{"formula": "Ru6IrB3", "sg": "P6_3mc, No. 186", "xc": "DFT-r2SCAN", "formation energy from the elements [eV/atom]": -0.14}
{"formula": "Cs2CoMnO4", "sg": "I-4, No. 82", "xc": "r2SCAN+rVV10", "largest site-resolved magnetic moment [Bohr magnetons]": 3.14, "magnetic polarization J [T]": 0.00, "energy change from FM to the most stable non-FM ordering [meV per magnetic atom]": -312}
{"formula": "α-SbO2", "xc": "r2SCAN+rVV10", "magnetic moment [μ_B/atom]": 0.00}
{"formula": "NaLaSe4", "sg": "P4/nbm, No. 125", "xc": "a Pourbaix diagram (r2SCAN+rVV10, with tabulated energies of ions and oxides)", "maximum percentage of non-O, non-H atoms lost to dissolution or gas evolution at pH 7 from −0.7 to 0.7 V [%]": 100, "PBR based on oxygen-containing solid products at the largest decomposition driving force (pH 7, −0.7 to 0.7 V)": 0.0, "maximum Pourbaix decomposition energy at pH 7 from −0.7 to 0.7 V [eV/atom]": 0.97}